Computed values

Task: estimate the PBE result for VFe2Sn (I4/mmm, No. 139) (under biaxial strain of +1.5% in the (100) plane).
Answer: V/N 13.9 Å^3/atom
When unstrained VFe2Sn (Fm-3m) is measured, the volume is 13.23 Å³/atom (diffraction).

Task: estimate the WC result for Zr2V3Mn (R-3m, No. 166).
Answer: V/N 15.5 Å^3/atom

Task: estimate the PBEsol result for HfNbN2 (P-6m2, No. 187).
Answer: bulk modulus B0 306 GPa

Task: estimate the PBE+D3(BJ) result for InSb3Se3Te3 (Cm, No. 8).
Answer: ⟨dNN⟩ (In site, 5-fold coordination) 2.815 angstrom

Q: What does WC give for Sr2MgB2O6 (C2/m, No. 12) (under biaxial strain of +1.5% in the (010) plane)?
A: The conduction-band effective mass is 0.45 m0.

Task: estimate the PBE result for BaAl2SnO6 (R32) (at 3 GPa).
Answer: V/N 11.2 Å^3/atom

Task: estimate the PBE result for W2SeO9 (Cmmm, No. 65) (remark: doubtful).
Answer: density of states within about 0.4 eV of the Fermi energy 0.205 states/eV per atom

Task: estimate the LDA result for Sn4S2SeTe (Pm, No. 6) (under biaxial strain of +0.5% in the (100) plane).
Answer: conduction-band effective mass 0.21 m0